Calculated properties

r2SCAN+rVV10 run on ZrSiC2 in No. 160 finished: lowest optical phonon at the zone centre (negative if imaginary) = -91.99 cm⁻¹
SOGGA run on Fe2SrBa3Se9 in No. 156, at 6 GPa (remark: not the ground state) finished: net moment = 0.04 μB/atom
HSE06 hybrid DFT run on Zr2Te in No. 63 finished: computed band gap = 0.00 eV
BEEF-vdW run on CdRb2GeTe4 in No. 121 finished: energy of formation = -0.63 eV/atom
r2SCAN+rVV10 run on Al4Ni2PtW in No. 160, uniaxial strain ∥ [11-20]: +0.75% finished: computed band gap = 0.00 eV
DFT-LDA run on PdN2F14 in I4/m, +1.5% biaxial strain in the (001) plane finished: energy relative to the unstrained cell = 0.431 meV/atom, mean in-plane stress, positive in tension = 0.456 GPa
r2SCAN meta-GGA run on Rh4Ni3 in Cm, at 5 GPa finished: volume = 12.4 Å³/atom
HSE06 hybrid DFT run on Al2HgNi3 in No. 123, lattice fixed to that of Ni3ZnAl2 finished: computed band gap = 0.00 eV
PBEsol+U run on ilmenite-type MnGeO3, -1% equibiaxial strain in (0001) finished: largest spin moment on one atom = 4.604 μB; vs expt.: unstrained MnGeO3 (R-3): ordered moment 4.6 μB (for Mn, 4.2 K, time-of-flight neutron powder diffraction)
HSE06 hybrid DFT run on NiRaCl6 in No. 166 finished: computed band gap = 1.36 eV
r2SCAN+D3(BJ)-ATM run on Cu3N in Pm-3m, +0.8% biaxial strain in the (110) plane finished: volume = 13.5 Å³/atom; vs expt.: unstrained Cu3N (Pm-3m): volume 13.87 Å³/atom (diffraction)
SevenNet-0 (machine-learned potential) run on InAg6Ge in No. 69 finished: bulk modulus = 85 GPa
PET-OMat-S (machine-learned potential) run on Sb4SSeTe4 in No. 160 (remark: doubtful: it includes the strain energy of another functional's geometry) finished: energy of formation = -0.15 eV/atom
DFT (PBEsol) run on PtPd2Al in Fmmm, +1% uniaxial strain along [100] finished: density of states within about 0.2 eV of the Fermi level = 0.550 states/eV per atom, energy relative to the unstrained cell = 0.052 meV/atom, uniaxial stress, positive in tension = 0.338 GPa
r2SCAN meta-GGA run on AgCu2 in No. 139 finished: density of states within about 0.2 eV of the Fermi level = 0.270 states/eV per atom, mean Fermi velocity = 10.76 10⁵ m/s, energy relative to the P63/mmc structure = -106.8 meV/atom
DFT (PBEsol) run on PdK2S2 in No. 36 finished: lowest optical phonon at the zone centre (negative if imaginary) = 24.27 cm⁻¹
r2SCAN meta-GGA run on bcc Cr, +1% equibiaxial strain in (001) finished: computed band gap = 0.00 eV; vs expt.: unstrained Cr (Im-3m): band gap 0 eV (a metal, no gap)
HSE12s run on Ag4Fe2Sn2Se7S in Pm finished: net moment = 0.00 μB/atom
MACE-MPA-0 (machine-learned potential) run on KGeO in No. 139 (remark: without LO-TO splitting) finished: top optical phonon = 671 cm-1
DFT (PBEsol) run on MnLaNP in No. 129, (001)-plane biaxial strain: +3%, cell clamped out of plane finished: mean distance to the nearest neighbour = 2.065 Å, shortest distance from La to its first shell of neighbours = 2.498 Å, longest distance from La to its first shell of neighbours = 2.751 Å
DFT-LDA run on CH4 in No. 217, at 1.5 GPa (remark: without LO-TO splitting) finished: top optical phonon = 3059 cm-1
HSE06+D3(BJ) run on ZnSeO4 in No. 88, under uniaxial strain of +1.5% in the [100] direction, other dimensions fixed finished: computed band gap = 4.06 eV
r2SCAN meta-GGA run on beta-CuRbC2 finished: energy of formation = 0.18 eV/atom
optB88-vdW run on Cu7Nb6 in No. 166 finished: density of states within about 0.4 eV of the Fermi level = 1.004 states/eV per atom